Task: estimate the GGA-PBEsol result for ZrSi2C3 [Imm2] (-3.6% biaxial strain in the (100) plane) (remark: without LO-TO splitting).
Answer: highest zone-center phonon frequency 848 cm⁻¹

Q: What does HSE give for tungsten(IV) selenide (WSe2) [R3m, no. 160] (on the lattice of WS2)?
A: The calculated smallest direct gap is 2.272 eV.
As measured, unstrained WSe2 (P63/mmc) has a smallest direct gap of 1.62 eV (300 K, piezoreflectance).

Q: What does EAM (force field) give for Ni5Al3 [Cmmm, no. 65] (+2% biaxial strain in the (100) plane, other dimensions held)?
A: The lowest optical phonon at the zone centre (negative if imaginary) is 90.40 cm⁻¹.

Task: estimate the GGA-PBEsol result for La3AsS2 [Immm, no. 71].
Answer: bulk modulus 83 GPa

Task: estimate the r²SCAN result for ordered Mg0.5Zn0.5Se [Pna21, no. 33].
Answer: volume 24.5 Å³ per atom

Task: estimate the WC result for cubic spinel zinc orthogermanate [Fd-3m, no. 227].
Answer: formation energy -1.68 eV per atom

Task: estimate the GGA-PBEsol result for MgLa2GeO6 [R-3] (at 20 GPa).
Answer: volume 10.5 Å³ per atom

Q: What does GGA-PBEsol give for PtV2Si2 [P4/mbm, no. 127]?
A: The formation energy is -0.60 eV per atom.

Q: What does r²SCAN give for calcia (CaO) [P63mc, no. 186]?
A: The density is 2.640 g/cm³, the mean distance to the nearest neighbour is 2.249 Å, the lattice constant a is 3.733 Å, the lattice constant c is 11.69 Å and the mean distance from the Ca site to its first shell of neighbours is 2.402 Å.
When CaO (Fm-3m) is measured, the density is 3.4 g/cm³ (298 K).

Q: What does GGA-PBEsol give for In5Al2AsSb6 [R3m, no. 160]?
A: The volume is 32.1 Å³ per atom.

Q: What does PET-OMAD-S (machine-learned potential) give for MgHfCu2Ga2 [P-3m1]?
A: The volume is 15.7 Å³ per atom.

Q: What does HSE give for HfV2C2 [Immm, no. 71]?
A: The bulk modulus is 220 GPa.

Q: What does PET-MAD-S 1.6 (machine-learned potential) give for zinc-blende Sn0.5Ge0.5 (-1.5% biaxial strain in the (110) plane)?
A: The volume is 28.6 Å³ per atom.

Q: What does DFT-LDA give for Al3B3As4Sb2 [P3m1, no. 156]?
A: The calculated band gap is 0.00 eV.

Q: What does MACE-MPA-0+D3(BJ) (machine-learned potential) give for Rb2CuAgZn2Se4 [C2/m, no. 12] (-2.4% uniaxial strain along [100])?
A: The energy relative to the unstrained cell is 1.669 meV/atom and the uniaxial stress, positive in tension is -0.838 GPa.

Task: estimate the MACE-MPA-0 (machine-learned potential) result for BaPtSn3 [I4mm].
Answer: lowest optical phonon at the zone centre (negative if imaginary) 55.62 cm⁻¹

Q: What does WC give for MgZnGeSe4 [I-4, no. 82]?
A: The calculated smallest direct gap is 1.766 eV.

Task: estimate the HSE result for Zr2HfN [P63/mmc, no. 194] (on the lattice of Zr2TiN).
Answer: density of states within about 0.2 eV of the Fermi level 0.573 states/eV per atom

Q: What does GGA-PBEsol give for ZrMoSn2S8 [C2/m, no. 12]?
A: The volume is 22.5 Å³ per atom.

Q: What does r2SCAN+rVV10 give for NbMoSeTe3 [P3m1, no. 156] (-1.5% biaxial strain in the (0001) plane)?
A: The volume is 24.8 Å³ per atom.

Task: estimate the HSE06+D3 result for nitrogen monosulfide (NS) [P21/c, no. 14] (at 1.5 GPa).
Answer: volume 16.2 Å³ per atom

Task: estimate the GGA-PBEsol result for Cs2KCdF6 [C2/m, no. 12].
Answer: volume 19.8 Å³ per atom

Q: What does SOGGA give for Ta3MoGe2C2 [P3m1, no. 156]?
A: The volume is 13.6 Å³ per atom.

Q: What does GGA-PBEsol give for ordered LiNbSe1.5S0.5 [P3m1, no. 156]?
A: The bulk modulus is 76 GPa.

Q: What does r2SCAN+D3(BJ) give for SnBiTe3 [R-3]?
A: The mean electron effective mass is 0.10 electron masses.

Q: What does TM give for FeB-type manganese monoboride [Pnma, no. 62] (+2% biaxial strain in the (100) plane)?
A: The calculated band gap is 0.00 eV.
Measurements on unstrained MnB (Pnma) find a band gap of 0 eV (a metal, no gap).

Q: What does HSE give for CsPbCO3F [P-6m2, no. 187] (remark: without LO-TO splitting)?
A: The highest zone-center phonon frequency is 1467 cm⁻¹.
Measurements on it find a highest zone-centre phonon of 1407 cm⁻¹ (vibrational spectroscopy).

Q: What does r²SCAN give for Sc4Au3In [R-3m, no. 166] (at 1.5 GPa)?
A: The calculated band gap is 0.00 eV.

Task: estimate the WC result for Ca3ZnAg2 [P4/mmm, no. 123].
Answer: density of states within about 0.2 eV of the Fermi level 0.784 states/eV per atom

Q: What does r²SCAN give for ordered Sn0.4Ge0.6 [R3m, no. 160]?
A: The density of states within about 0.2 eV of the Fermi level is 0.033 states/eV per atom.

Q: What does vdW-DF give for lutetium disilicate (Lu2Si2O7) [C2/m, no. 12]?
A: The calculated band gap is 4.70 eV.
Experimentally, it has an optical gap of 7.15 eV (10 K, exciton peak in synchrotron VUV luminescence excitation).

Task: estimate the HSE06+D3(BJ) result for BiTlSe3 [R3m, no. 160].
Answer: mean electron effective mass 0.19 electron masses